Simulation summary

Ti3Ta [Imm2] / r2SCAN / bulk modulus: 127 GPa
C6H4BrNO [P21/c] / r2SCAN+rVV10 / bulk modulus: 13 GPa
EuPd2Al3 [P6/mmm] / r2SCAN / bulk modulus: 105 GPa
intermetallic Mg₃Rh₂PtIn₃ [P-62m] / r2SCAN / bulk modulus: 105 GPa
BaCa₂Ge₃O₉ [P-1] / r2SCAN / bulk modulus: 80 GPa
intermetallic ZrCu₄In [F-43m] / r2SCAN / bulk modulus: 140 GPa
Ni2In-type YbH₂ / r2SCAN / bulk modulus: 65 GPa [experimental value: YbH2 (Pnma): bulk modulus 40.2 GPa (powder, compression in methanol-ethanol)]
AgFeF4 [Cmcm] / r2SCAN+U / bulk modulus: 67 GPa
intermetallic V₂CuZn [Pmma] / r2SCAN / bulk modulus: 162 GPa
Mg3ZrAg2 [P4/mmm] / r2SCAN / bulk modulus: 70 GPa
niobium vanadium oxide NbVO₅ [P4/nmm] / r2SCAN / bulk modulus: 94 GPa
chromium gallium arsenide Cr₆GaAs [R-3] / r2SCAN / bulk modulus: 88 GPa
intermetallic CaScIn₂ [P4/mmm] / r2SCAN / bulk modulus: 52 GPa
dysprosium hafnium sulfide Dy₂HfS₅ [Pnma] / r2SCAN / bulk modulus: 94 GPa
CoFeSe4 [P2/m] / r2SCAN+rVV10 / bulk modulus: 51 GPa
rubidium plutonium bromide RbPu₂Br₆ [P-31m] / r2SCAN+rVV10 / bulk modulus: 14 GPa